## BiSbTe3 in Cc
DFT-PBE results
calculated bandgap energy: 0.25 eV

## hexagonal CrSi2
PET-OMat-S+D3(BJ) (machine-learned potential) results
volume: 11.5 Å3/atom
lab value: volume = 12.02 Å³/atom (diffraction)

## famatinite AlAs4Ga3, ε_[100] = +2%, uniaxial
MACE-MPA-0 (machine-learned potential) results
remark: without LO-TO splitting
maximum zone-center phonon frequency (no LO-TO splitting): 326 1/cm

## In5AlN3As3 in Cm, +0.75% uniaxial strain along [010]
DFT-PBE results
volume: 20.8 Å3/atom

## In3AlSb4 in R3m
WC results
calculated bandgap energy: 0.00 eV

## B2SiTi3 in P63/mmc, same cell size and shape as Ti3C2Si
DFT-PBE results
D(E) averaged from about 0.4 eV below to about 0.4 eV above E_F: 0.550 states/eV per atom

## Mo6SbSe8 in R-3
DFT-PBE results
formation energy: -0.44 eV atom⁻¹

## Au7Pd in Cmmm, ε_[100] = -3%, uniaxial
WC results
remark: doubtful
strain energy per atom: 2.624 meV atom⁻¹

## PdNi2Si3 in P4mm, +2% uniaxial strain along [100], other dimensions held
MACE-MPA-0 (machine-learned potential) results
strain energy per atom: 2.622 meV atom⁻¹
uniaxial normal stress (compression negative): 3.322 GPa

## h-Al2Ti, +2% strain along the [010] axis, no transverse cell relaxation
EAM (force field) results
strain energy per atom: 3.625 meV atom⁻¹
uniaxial normal stress (compression negative): 3.384 GPa

## chalcopyrite AgAlS2 in I-42d
MACE-MPA-0 (machine-learned potential) results
volume: 21.8 Å3/atom
lab value: volume = 20.80 Å³/atom (diffraction)

## ReSe4V in P-6m2, same cell size and shape as MoReSe4
DFT-PBE results
D(E) averaged from about 0.2 eV below to about 0.2 eV above E_F: 0.734 states/eV per atom
spin polarization ratio near the Fermi energy: -7.49 %
largest local magnetic moment (spin contribution): 0.897 μ_B

## Si5Sn3 in C2/c
PBE0@PBE results
calculated bandgap energy: 1.52 eV

## BInNP in P3m1
r2SCAN+rVV10 results
formation energy: -0.06 eV atom⁻¹

## Ba2Ni4O8Y in Cmmm
DFT (r2SCAN) results
remark: doubtful: it includes the strain energy of another functional's geometry
formation energy: -2.02 eV atom⁻¹

## CsFeMo2O8 in P-3m1
DFT-PBEsol results
magnetization M: 0.42 μB per atom